DFT results

r2SCAN gives orthorhombic Ta3AlN (#63) a G-modulus of 105 GPa and a Young's modulus of elasticity of 274 GPa.

r²SCAN+rVV10 gives BiAl3Te6 (P-31m) a mean atomic volume of 33.2 A^3/atom.

r²SCAN+rVV10 predicts that sulvanite-type copper niobium sulfide has a mean atomic volume of 20.1 A^3/atom. As measured, it has a volume of 20.80 Å³/atom (294 K, diffraction).

r2SCAN predicts that rhombohedral Bi12In19IrO48 (#148) (gap: own, wavelength: 589, thickness: 500) has a calculated optical absorption edge minus bandgap of 0.06 eV, a calculated Kane energy parameter of the lowest vertical band-to-band transition of 0.00 eV, an index of refraction n for 589 nm light of 2.31 and a birefringence at 589 nm of 0.002.

r2SCAN gives rhombohedral LiZnFeMo3O8 (#160) a G-modulus of 61 GPa and a Young's modulus of elasticity of 165 GPa.

r2SCAN predicts that a dilute Cu solute in orthorhombic Nb4WCN4 (#38) has a solution energy of Cu relative to its pure element of 2.29 eV, a copper solution energy E_sol at saturation of 2.29 eV, a lattice volume change per dissolved copper atom of -2.2 Å^3 and a heat of solution at saturation minus that from the element of 0.00 eV.

r2SCAN gives the C15 ScCo2 (331) surface a work function φ of 3.50 eV.

r²SCAN+rVV10 predicts that hexagonal ScAl3C3 (#194) has a heat of formation of -0.51 eV per atom.

r2SCAN predicts that the triclinic Li4CaMg2Ge2N6 (1-21) surface (#2) has a surface energy σ of 1.14 J/m².

r²SCAN+rVV10 gives hexagonal LiMgPtGa (#186) a G-modulus of 30 GPa and a Young's modulus of elasticity of 80 GPa.

r2SCAN predicts that the (111) surface of Na14Li (P42/mnm) (remark: perhaps lowered by a distortion) has a surface energy σ of 0.24 J/m².

r2SCAN predicts that the (100) surface of FeCoAl2 (I4/mmm) has a work function φ of 4.82 eV.

r2SCAN gives the monoclinic AgScHfSe4 (10-2) surface (#6) (remark: may be polar) a surface energy σ of 0.43 J/m².

r²SCAN+rVV10 gives Lu2ZnSe4 (Pnma) a net spin moment of 0.00 μB per atom.

r2SCAN gives NiRh3O8 (Immm) a net spin moment of 0.30 μB per atom.

r2SCAN gives trigonal RhAuAl3 (#156) a G-modulus of 77 GPa and a Young's modulus of elasticity of 197 GPa.